Simulation summary

BC2N in P2221, at 6 GPa | PBEsol+D3(BJ) | average high-frequency dielectric constant 5.655
hexagonal WMoSe2Te2 in P-6m2, #187, -1.5% equibiaxial strain in (0001) | PBE+D3(BJ) (remark: doubtful) | average high-frequency dielectric constant 17.01
trigonal ScGaAs2 in P3m1, #156 | PBEsol (remark: doubtful) | average high-frequency dielectric constant 12.23 | n∞ (orientational average) 3.497
monoclinic Mg2CdZn3O6 in Cm, #8, uniaxial ε_[001] = -2.25%, ε⊥ = 0 | r2SCAN+D3(BJ) | average high-frequency dielectric constant 3.856 | n∞ (orientational average) 1.964
orthorhombic BaTiO3 in Amm2, #38 | LDA | average high-frequency dielectric constant 6.021 | n∞ (orientational average) 2.454; vs experiment: refractive index 2.395 (orthorhombic, at 589 nm, least principal value); BaTiO3 (P4mm): electronic permittivity 5.8 (square of refractive index)
ferroelectric LiNbO3 in R3c, -2% uniaxial strain along [1-100] | r2SCAN+D3(BJ) | average high-frequency dielectric constant 4.907 | n∞ (orientational average) 2.215; vs experiment: unstrained LiNbO3 (R3c): electronic permittivity 4.5 (single crystal, at 1060 nm, square of refractive index at 1.06 um), refractive index 2.15 (at 1300 nm)
monoclinic HfSi2O6 in C2, #5 | PBEsol | average high-frequency dielectric constant 2.660 | n∞ (orientational average) 1.631
orthorhombic HfO2 in Pbcn, #60 | PBEsol | average high-frequency dielectric constant 4.792 | n∞ (orientational average) 2.189; vs experiment: HfO2 (phase not stated): electronic permittivity 4 (from refractive index squared), refractive index 1.95 (infrared)
CsAuSe in Cmcm, +3.6% uniaxial strain along [100] | PBE | average high-frequency dielectric constant 4.214 | n∞ (orientational average) 2.053
orthorhombic CsCuO2 in Cmcm, #63, +1.5% (001) biaxial strain, out-of-plane dimension fixed | PBEsol (remark: doubtful) | average high-frequency dielectric constant 3.948 | n∞ (orientational average) 1.987
orthorhombic Ca2ZrTiO6 in Pmm2, #25, in the unit cell of Pb2ZrTiO6 | PBE | average high-frequency dielectric constant 4.412 | n∞ (orientational average) 2.100
rutile GeO2, -1% equibiaxial strain in (001) | PBE (remark: doubtful) | average high-frequency dielectric constant 4.518 | n∞ (orientational average) 2.126; vs experiment: unstrained GeO2 (P42/mnm): electronic permittivity 4.1 (in the basal plane); unstrained GeO2 (tetragonal, rutile, P42/mnm): refractive index 2.05
orthorhombic Al3As2Sb in Imm2, #44, -1% equibiaxial strain in (001) | PBEsol (remark: doubtful) | average high-frequency dielectric constant 10.53
trigonal In2GaAl3N6 in P3m1, #156 | PBE (remark: doubtful) | average high-frequency dielectric constant 6.044 | n∞ (orientational average) 2.458
trigonal NaLi2H3 in P-3m1, #164, -1% strain applied along the [11-20] axis | PBE+D4 | average high-frequency dielectric constant 3.717
Ga5AlP6 in P3m1, +1% biaxial strain in the (0001) plane, other dimensions held | PBE (remark: doubtful) | average high-frequency dielectric constant 10.11
tetragonal ordered In0.25Ga0.75P in P-4m2, #115 | PBEsol (remark: doubtful) | average high-frequency dielectric constant 11.05 | n∞ (orientational average) 3.325
RbH in Fm-3m, on the lattice of KH | PBEsol | average high-frequency dielectric constant 3.192 | n∞ (orientational average) 1.787 | birefringence Δn (ne − no) 0.000
rock salt LiCl | PBE+D3 | average high-frequency dielectric constant 2.948 | n∞ (orientational average) 1.717 | birefringence Δn (ne − no) 0.000; vs experiment: electronic permittivity 2.75 (NaCl structure, 290 K), refractive index 1.66 (rocksalt, single crystal)
zinc blende AlN | PW91 | average high-frequency dielectric constant 4.584 | n∞ (orientational average) 2.141 | birefringence Δn (ne − no) 0.000; vs experiment: electronic permittivity 4.2 (zinc blende); AlN (wurtzite, P63mc): refractive index 2.15 (300 K, infrared)
monoclinic ZrPtS4 in P2/m, #10 | PBE+D3(BJ) (remark: doubtful) | average high-frequency dielectric constant 13.85 | n∞ (orientational average) 3.722
trigonal TiSiC2 in P3m1, #156, +2% (0001) biaxial strain, out-of-plane dimension fixed | LDA (remark: doubtful) | average high-frequency dielectric constant 12.87 | n∞ (orientational average) 3.587
zinc-blende CdS in F-43m | PBEsol (remark: doubtful) | average high-frequency dielectric constant 6.537 | n∞ (orientational average) 2.557; vs experiment: electronic permittivity 5.27 (zincblende), refractive index 2.5 (hawleyite, at 589 nm)
rhombohedral ordered Ga0.5Al0.5As in R3m, #160, -1.6% equibiaxial strain in (0001) | PBEsol (remark: doubtful) | average high-frequency dielectric constant 11.42 | n∞ (orientational average) 3.380